RhCoCdAl (No. 216)
functional: MACE-MPA-0 (machine-learned potential)
longitudinal acoustic velocity (polycrystalline average): 5.193 km s⁻¹
aggregate shear-wave velocity V$_S$: 2.610 km s⁻¹
θ$_D$^el: 356.9 K

CuCr$_5$Se$_8$ (No. 216)
functional: MACE-MPA-0 (machine-learned potential)
longitudinal acoustic velocity (polycrystalline average): 4.236 km s⁻¹
aggregate shear-wave velocity V$_S$: 2.006 km s⁻¹
θ$_D$^el: 243.4 K

Heusler TiCo$_2$Al
functional: MACE-MPA-0 (machine-learned potential)
longitudinal acoustic velocity (polycrystalline average): 7.071 km s⁻¹
aggregate shear-wave velocity V$_S$: 3.842 km s⁻¹
θ$_D$^el: 551.6 K

FeIr$_3$Ni$_2$ (No. 65), constrained to the FeCo$_3$Ni$_2$ lattice
functional: r2SCAN meta-GGA
longitudinal acoustic velocity (polycrystalline average): 6.532 km s⁻¹
aggregate shear-wave velocity V$_S$: 3.352 km s⁻¹
θ$_D$^el: 504.5 K

ScAu (No. 221)
functional: PET-OMAD-S (machine-learned potential)
longitudinal acoustic velocity (polycrystalline average): 3.883 km s⁻¹
aggregate shear-wave velocity V$_S$: 1.919 km s⁻¹
θ$_D$^el: 240.9 K

RbNa$_2$Bi (No. 225)
functional: GGA-PBEsol
longitudinal acoustic velocity (polycrystalline average): 2.677 km s⁻¹
aggregate shear-wave velocity V$_S$: 1.572 km s⁻¹
θ$_D$^el: 164.1 K

CuFe2Se4 (C2/m)
functional: GGA-PBEsol
longitudinal acoustic velocity (polycrystalline average): 4.182 km s⁻¹
aggregate shear-wave velocity V$_S$: 1.907 km s⁻¹
θ$_D$^el: 252.8 K

MgZrPdCd (No. 216)
functional: PET-OMat-S (machine-learned potential)
longitudinal acoustic velocity (polycrystalline average): 4.340 km s⁻¹
aggregate shear-wave velocity V$_S$: 2.072 km s⁻¹
θ$_D$^el: 259.2 K

ordered In$_{0.5}$Ga$_{0.5}$N (No. 26)
functional: r2SCAN meta-GGA
longitudinal acoustic velocity (polycrystalline average): 6.383 km s⁻¹
aggregate shear-wave velocity V$_S$: 3.445 km s⁻¹
θ$_D$^el: 482.0 K

YCrNi6 (P4/mmm)
functional: GGA-PBEsol
longitudinal acoustic velocity (polycrystalline average): 5.715 km s⁻¹
aggregate shear-wave velocity V$_S$: 3.037 km s⁻¹
θ$_D$^el: 440.1 K

Ba$_4$Fe (No. 221)
functional: DFT-LDA
remark: doubtful
longitudinal acoustic velocity (polycrystalline average): 2.399 km s⁻¹
aggregate shear-wave velocity V$_S$: 1.266 km s⁻¹
θ$_D$^el: 125.2 K

MoCo$_4$Pt (No. 216)
functional: DFT-LDA
longitudinal acoustic velocity (polycrystalline average): 6.191 km s⁻¹
aggregate shear-wave velocity V$_S$: 3.327 km s⁻¹
θ$_D$^el: 493.2 K

NbV$_3$Rh$_{12}$ (No. 229)
functional: PET-MAD-S 1.6 (machine-learned potential)
longitudinal acoustic velocity (polycrystalline average): 6.127 km s⁻¹
aggregate shear-wave velocity V$_S$: 3.498 km s⁻¹
θ$_D$^el: 483.8 K

ZrPd$_2$In (No. 225)
functional: SevenNet-l3i5 (machine-learned potential)
longitudinal acoustic velocity (polycrystalline average): 4.344 km s⁻¹
aggregate shear-wave velocity V$_S$: 1.680 km s⁻¹
θ$_D$^el: 215.3 K
experiment: Debye temperature 236 K (Heusler, ceramic, calorimetric, specific heat)

WMn$_2$ (No. 227)
functional: MACE-MPA-0 (machine-learned potential)
longitudinal acoustic velocity (polycrystalline average): 4.870 km s⁻¹
aggregate shear-wave velocity V$_S$: 2.465 km s⁻¹
θ$_D$^el: 353.6 K

AgNi (No. 123)
functional: GGA-PBEsol
longitudinal acoustic velocity (polycrystalline average): 4.741 km s⁻¹
aggregate shear-wave velocity V$_S$: 2.283 km s⁻¹
θ$_D$^el: 321.3 K

MnFe$_3$PdNi$_5$ (No. 25)
functional: GGA-PBEsol
longitudinal acoustic velocity (polycrystalline average): 4.891 km s⁻¹
aggregate shear-wave velocity V$_S$: 2.872 km s⁻¹
θ$_D$^el: 422.9 K

GaAlBAs$_3$ (No. 8)
functional: GGA-PBEsol
longitudinal acoustic velocity (polycrystalline average): 5.791 km s⁻¹
aggregate shear-wave velocity V$_S$: 3.396 km s⁻¹
θ$_D$^el: 416.9 K

Mo$_2$CrMn (No. 225)
functional: SevenNet-l3i5 (machine-learned potential)
longitudinal acoustic velocity (polycrystalline average): 5.527 km s⁻¹
aggregate shear-wave velocity V$_S$: 2.676 km s⁻¹
θ$_D$^el: 381.3 K

BaNbO$_3$ (No. 221), pressure: 12 GPa
functional: PET-OMat-S (machine-learned potential)
longitudinal acoustic velocity (polycrystalline average): 7.090 km s⁻¹
aggregate shear-wave velocity V$_S$: 3.783 km s⁻¹
θ$_D$^el: 529.5 K

Nb$_4$Mn$_4$Ni$_4$GaSi$_3$ (No. 215)
functional: MACE-MPA-0 (machine-learned potential)
longitudinal acoustic velocity (polycrystalline average): 5.366 km s⁻¹
aggregate shear-wave velocity V$_S$: 2.312 km s⁻¹
θ$_D$^el: 330.6 K

Rb$_2$GeClBr$_3$ (No. 71)
functional: GGA-PBEsol
longitudinal acoustic velocity (polycrystalline average): 2.913 km s⁻¹
aggregate shear-wave velocity V$_S$: 1.536 km s⁻¹
θ$_D$^el: 157.9 K

ScMn$_2$ (No. 227)
functional: MACE-MPA-0 (machine-learned potential)
longitudinal acoustic velocity (polycrystalline average): 5.773 km s⁻¹
aggregate shear-wave velocity V$_S$: 2.669 km s⁻¹
θ$_D$^el: 370.1 K

CoSi (No. 198), constrained to the VSi lattice
functional: r2SCAN meta-GGA
longitudinal acoustic velocity (polycrystalline average): 3.741 km s⁻¹
aggregate shear-wave velocity V$_S$: 3.047 km s⁻¹
θ$_D$^el: 407.1 K
experiment: unstrained CoSi (P213): Debye temperature 625 K (single crystal, from elastic constants, from measured low-temperature elastic constants)

HfRuFeGe (No. 216)
functional: MACE-MPA-0 (machine-learned potential)
longitudinal acoustic velocity (polycrystalline average): 5.392 km s⁻¹
aggregate shear-wave velocity V$_S$: 2.823 km s⁻¹
θ$_D$^el: 386.4 K

Mn$_3$Si (No. 221)
functional: PET-OMat-S (machine-learned potential)
longitudinal acoustic velocity (polycrystalline average): 5.356 km s⁻¹
aggregate shear-wave velocity V$_S$: 3.154 km s⁻¹
θ$_D$^el: 458.9 K

cubic perovskite AgTaO$_3$, constrained to the KTaO$_3$ lattice
functional: PET-OMat-S (machine-learned potential)
longitudinal acoustic velocity (polycrystalline average): 5.837 km s⁻¹
aggregate shear-wave velocity V$_S$: 3.040 km s⁻¹
θ$_D$^el: 430.1 K

Ni$_7$Cd (No. 225), constrained to the Ni$_7$Zn lattice
functional: MACE-MPA-0 (machine-learned potential)
longitudinal acoustic velocity (polycrystalline average): 6.174 km s⁻¹
aggregate shear-wave velocity V$_S$: 3.102 km s⁻¹
θ$_D$^el: 463.7 K

MoSi (No. 198)
functional: MACE-MPA-0 (machine-learned potential)
longitudinal acoustic velocity (polycrystalline average): 6.756 km s⁻¹
aggregate shear-wave velocity V$_S$: 3.438 km s⁻¹
θ$_D$^el: 469.5 K

V2Pd2GeSi (Pmc21)
functional: r2SCAN meta-GGA
longitudinal acoustic velocity (polycrystalline average): 5.324 km s⁻¹
aggregate shear-wave velocity V$_S$: 2.994 km s⁻¹
θ$_D$^el: 407.1 K

RbYbBr$_3$ (No. 221)
functional: MACE-MPA-0 (machine-learned potential)
longitudinal acoustic velocity (polycrystalline average): 2.908 km s⁻¹
aggregate shear-wave velocity V$_S$: 1.617 km s⁻¹
θ$_D$^el: 160.3 K

Ca$_8$Ir (No. 225)
functional: PET-OMat-S (machine-learned potential)
longitudinal acoustic velocity (polycrystalline average): 3.519 km s⁻¹
aggregate shear-wave velocity V$_S$: 1.921 km s⁻¹
θ$_D$^el: 188.5 K